Calculated properties

HSE06 gives Cd4TeSe3 (I-42m, tetragonal) a calculated minimum direct band gap of 1.46 eV and a calculated E_gap with SO coupling of 1.28 eV.
HSE06 predicts that LiCaN (Pnma, orthorhombic) has a calculated minimum direct band gap of 2.44 eV.
HSE06 predicts that RbBa2Sb5 (Cmc21, orthorhombic) has a calculated minimum direct band gap of 0.98 eV and a calculated E_gap with SO coupling of 0.62 eV.
HSE06 gives GaAlSb2 (R3m) a calculated minimum direct band gap of 1.05 eV.
HSE06 gives BiAuO3 (Pnma) a calculated minimum direct band gap of 2.05 eV.
HSE06 predicts that RbC4O4N3H2 (P-1, triclinic) has a calculated minimum direct band gap of 2.94 eV.
HSE06 gives CdInPSe (R3m, rhombohedral) a calculated minimum direct band gap of 1.30 eV and a calculated E_gap with SO coupling of 1.23 eV.
HSE06 predicts that Na2TeO3 (P21/c, monoclinic) has a calculated minimum direct band gap of 4.60 eV, a calculated E_gap with SO coupling of 4.51 eV, a mass per unit volume of 4.18 g cm⁻³ and a decomposition energy ΔE_d (compound minus competing phases) of -61 meV per atom.
HSE06 predicts that AlS (R-3m, rhombohedral) has a calculated minimum direct band gap of 3.26 eV.
r²SCANh predicts that Ba2Cu2HfSe5 (C2/m) has a calculated minimum direct band gap of 1.08 eV, a calculated E_gap with SO coupling of 0.78 eV, a mass per unit volume of 6.44 g cm⁻³ and a decomposition energy ΔE_d (compound minus competing phases) of -6 meV per atom.
HSE06 gives In8Te12S3 (C2/c) a calculated minimum direct band gap of 1.64 eV and a calculated E_gap with SO coupling of 1.55 eV.
HSE06 predicts that ZnBeO2 (I-42d) has a calculated minimum direct band gap of 4.65 eV.
HSE06 predicts that Sr2Ti3Nb4O18 (P21/c, monoclinic) has a calculated minimum direct band gap of 4.51 eV.
HSE06 gives Ba3Sr4O7 (Immm) a calculated minimum direct band gap of 3.86 eV and a calculated E_gap with SO coupling of 3.78 eV.
HSE06 gives KCdCl3 (Pnma, orthorhombic) a calculated minimum direct band gap of 5.20 eV and a calculated E_gap with SO coupling of 5.03 eV.
HSE06 gives TlBiSe2 (R-3m, rhombohedral) a calculated minimum direct band gap of 0.60 eV and a calculated E_gap with SO coupling of 0.00 eV.
HSE06 gives RbGe3As3 (Pnma, orthorhombic) a calculated minimum direct band gap of 1.52 eV and a calculated E_gap with SO coupling of 1.47 eV.
HSE06 gives Al2Te2Se (Imm2) a calculated minimum direct band gap of 2.79 eV and a calculated E_gap with SO coupling of 2.70 eV.
HSE06 gives YBi3O6 (R-3, rhombohedral) a calculated minimum direct band gap of 3.55 eV and a calculated E_gap with SO coupling of 3.03 eV.
r2SCAN gives CaLaFeCrO6 (Pc, monoclinic) a calculated minimum direct band gap of 0.51 eV.
HSE06 predicts that BaSiF6 (R-3m) has a calculated minimum direct band gap of 10.16 eV and a calculated E_gap with SO coupling of 10.17 eV.
HSE06 predicts that NdMnO4 (I41/amd, tetragonal) (remark: 4f levels left out) has a calculated minimum direct band gap of 3.36 eV.
r²SCAN+rVV10 gives KBaNbS4 (Pnma, orthorhombic) a calculated minimum direct band gap of 2.38 eV.
r²SCAN+U gives MgNi4O8 (Imm2, orthorhombic) a calculated minimum direct band gap of 0.75 eV.
HSE06 predicts that TmSbO4 (P-1, triclinic) (remark: 4f levels left out) has a calculated minimum direct band gap of 4.40 eV.
HSE06 gives fergusonite YNbO4 a calculated minimum direct band gap of 5.37 eV and a calculated E_gap with SO coupling of 5.21 eV. When it is measured, the optical gap is 4.4 eV (at an unstated temperature, from Tauc plots of transmittance, on a single crystal) and the band gap is 4.55 eV (monoclinic fergusonite, powder, UV-vis diffuse reflectance).
HSE06 predicts that Cu2ZnIn2S5 (Cm, monoclinic) has a calculated minimum direct band gap of 1.19 eV, a mass per unit volume of 4.55 g cm⁻³ and a decomposition energy ΔE_d (compound minus competing phases) of 12 meV per atom.
HSE06 predicts that Cu2BeSiTe4 (I-4, tetragonal) has a calculated minimum direct band gap of 1.68 eV and a calculated E_gap with SO coupling of 1.15 eV.
r2SCAN predicts that InAlN2 (Pna21, orthorhombic) has a calculated minimum direct band gap of 2.07 eV. When Al0.5In0.5N (alloy, wurtzite, P63mc) is measured, the optical gap is 2.56 eV (film, sputtered on sapphire, degenerate n-type 10^20-10^21 cm-3, Burstein-Moss shifted).
HSE06 gives SiCCl3F3 (C2/m, monoclinic) a calculated minimum direct band gap of 7.75 eV, a mass per unit volume of 1.44 g cm⁻³ and a decomposition energy ΔE_d (compound minus competing phases) of 311 meV per atom.
HSE06 predicts that YCuTe2 (P2/m, monoclinic) has a calculated minimum direct band gap of 1.16 eV.
HSE06 predicts that double perovskite NaLaMgWO6 (C2/m, monoclinic) has a calculated minimum direct band gap of 4.69 eV and a calculated E_gap with SO coupling of 4.58 eV.